First-principles data

| Compound | Space group | Functional | Bulk elastic modulus [GPa] | experimental value |
|---|---|---|---|---|
| rhombohedral InO3Sb | R3m | DFT-PBEsol | 79 | - |
| tetragonal AlAsGaP | I-4m2 | DFT-PBEsol | 93 | - |
| Cd2Hg2ZnS5 | Cm | MACE-MPA-0 (machine-learned potential) | 52 | - |
| monoclinic As2BiLu3SbY | Pm | PET-OMat-S (machine-learned potential) | 67 | - |
| FeNi5 | Pmmm | PET-OMat-S (machine-learned potential) | 183 | - |
| orthorhombic As3Fe2TiZr3 | Amm2 | DFT (r2SCAN) | 141 | - |
| CoPt | P-3m1 | EAM (force field) | 230 | - |
| orthorhombic DyMg3Si2Y2Zn | Amm2 | PET-OMat-S (machine-learned potential) | 68 | - |
| cubic AgH6Sb | Fm-3m | SevenNet-0 (machine-learned potential) | 107 | - |
| Pd6AgBi | P4/mmm | DFT (r2SCAN) | 151 | - |
| tetragonal Ag4Se5Sn | I4/m | DFT-PBEsol | 76 | - |
| monoclinic PSbSnSr2 | Cm | PET-OMat-S (machine-learned potential) | 33 | - |
| orthorhombic Co4Cu2NbTi3 | Amm2 | DFT-PBEsol | 184 | - |
| tetragonal CaNiSi3 | I4mm | PET-OMat-S (machine-learned potential) | 94 | - |
| monoclinic Ag4CdHgSe2Si2Te6 | Cm | MACE-MPA-0+D3(BJ) (machine-learned potential) | 44 | - |
| Lu8O8H7F | R3m | DFT-PBEsol | 130 | - |
| triclinic Al4BaO8Sr | P1 | GAM | 84 | - |
| orthorhombic Co5NiPt4 | Cmmm | DFT (r2SCAN) | 224 | - |
| Au8In | I4/mmm | DFT (r2SCAN) | 143 | - |
| tetragonal Al4Ge2NiSc2 | I4/mmm | DFT-PBEsol | 103 | - |
| monoclinic AlGa2HfZn3 | C2/m | hybrid DFT (HSE06) | 82 | - |
| BaCu2Ge | C2/m | SevenNet-l3i5 (machine-learned potential) | 54 | - |
| tetragonal CoFeNi2Pt4 | I4/mmm | MACE-MPA-0 (machine-learned potential) | 213 | - |
| rock-salt YTe | Fm-3m | rev-vdW-DF2 | 66 | bulk modulus = 67 GPa (powder, high-pressure energy-dispersive XRD) |